First-principles data

Q: What does evGW0@r2SCAN give for triclinic ReTe2Cl12 (P-1, No. 2)?
A: The theoretical band gap is 2.89 eV.

Task: estimate the HSE06 result for tetragonal AgZrSi2 (P4/nmm, No. 129).
Answer: theoretical band gap 0.00 eV

Q: What does r2SCAN+D3(BJ) give for monoclinic ZrHfCu4Se6 (Pm, No. 6)?
A: The lattice constant a is 6.964 Å, the lattice constant b is 3.756 Å, the lattice constant c is 9.954 Å, the density is 6.476 g/cm³, the mean distance to the nearest neighbour is 2.464 Å and the β of the conventional cell is 100.7 °.

Task: estimate the HSEsol result for tetragonal ZrScMg (I4mm, No. 107).
Answer: density of states within about 0.2 eV of the Fermi level 0.466 states/eV per atom and mean Fermi velocity 4.107 10⁵ m/s

Q: What does HSE06 give for trigonal CdPb5SeTe5 (P3m1, No. 156) (biaxially strained by -0.8% in the (0001) plane)?
A: The volume is 32.3 Å³/atom.

Task: estimate the MS0 result for tetragonal Ni2Mo3Ru3 (P4mm, No. 99).
Answer: volume 13.5 Å³/atom

Task: estimate the r²SCAN result for hexagonal Gd2O2S (P-3m1) (+1.5% biaxial strain in the (11-20) plane).
Answer: largest spin moment on one atom 6.754 μB
In experiments on unstrained Gd2O2S (P-3m1), the ordered moment is 6.78 μB (powder, for Gd, 1.8 K, magnetisation plateau above 12 T).

Task: estimate the LDA result for alpha-CF4 (remark: doubtful: it includes the strain energy of another functional's geometry).
Answer: formation energy -2.03 eV/atom

Q: What does r²SCAN give for PbMgSeTe (P2/m)?
A: The hole mass (harmonic mean over directions) is 0.289 m_e.

Q: What does EAM (force field) give for monoclinic AlNiPt2Co2 (C2/m, No. 12)?
A: The shear modulus (Hill average) is 53.25 GPa, the Young's modulus (Hill average) is 145.6 GPa, the Poisson's ratio (Hill average) is 0.367, the longitudinal speed of sound in a polycrystal is 4.468 km/s, the transverse speed of sound in a polycrystal is 2.046 km/s and the elastic Debye temperature is 292.6 K.

Q: What does CHGNet 0.3.0 (machine-learned potential) give for LaNi2Ge (Cmcm) (-0.8% biaxial strain in the (001) plane)?
A: The volume is 17.9 Å³/atom.

Q: What does RPA@r2SCAN give for hexagonal Sn2Y (P6/mmm, No. 191)?
A: The formation energy is -0.36 eV/atom.
Experimentally, Sn2Y (Cmcm) has a formation enthalpy of -195 kJ/mol (give or take 0.043, at room temperature, by calorimetry).

Task: estimate the PBEsol result for tetragonal Mn2TmGe2 (I4/mmm, No. 139) (biaxially strained by +1.5% in the (110) plane).
Answer: volume 16.5 Å³/atom

Q: What does HSE06 give for rhombohedral Al4InNAs4 (R3m, No. 160) (with the lattice vectors of InAl4NP4)?
A: The theoretical band gap is 0.00 eV.

Task: estimate the B1WC result for trigonal Ta2Na2Se3S (P3m1, No. 156).
Answer: theoretical band gap 1.12 eV

Q: What does PBEsol give for Mg2Cd2Se3Te (C2)?
A: The hole mass (harmonic mean over directions) is 0.325 m_e, the shear modulus (Hill average) is 14.35 GPa, the Young's modulus (Hill average) is 39.05 GPa, the Poisson's ratio (Hill average) is 0.360 and the longitudinal speed of sound in a polycrystal is 3.774 km/s.